Calculated properties

Ir2In2B (Immm), at 4.5 GPa | TASK | density of states within about 0.2 eV of the Fermi energy: 0.273 states/eV per atom
MgBeSi2As4 (#82) | DFT-r2SCAN | incompressibility: 74 GPa
CsCl-type CoGa | MS-PBEl | volume per atom: 11.5 Å3/atom [lab value: volume 11.92 Å³/atom (diffraction)]
Eu2NiPdZn2Al4 (Amm2) | DFT-r2SCAN | ΔE_mix vs. I4mm EuNiZnAl2 and I4mm EuPdZnAl2: -0.499 meV/atom | Poisson's ratio (Voigt–Reuss–Hill average): 0.309 | longitudinal wave speed cL in a polycrystal: 4.451 km s⁻¹ | transverse wave speed cT in a polycrystalline solid: 2.342 km s⁻¹ | θD^el: 292.3 K
HgPb3Se3Te (#160), at 4 GPa | GFN1-xTB (tight binding) | volume per atom: 23.6 Å3/atom
intermetallic Pd3Co2CuIn6 (#148) | SevenNet-l3i5 (machine-learned potential) | elastic stiffness c44: 40.59 GPa | Poisson's ratio (Voigt–Reuss–Hill average): 0.431
Cs2TlCl3 (Immm), +1.5% biaxial strain in the (001) plane, other dimensions held | WC | computed band gap: 3.95 eV
ZnCd4S4Te (#82) | mBEEF | directional harmonic mean hole mass ⟨1/mh*⟩⁻¹: 0.395 m₀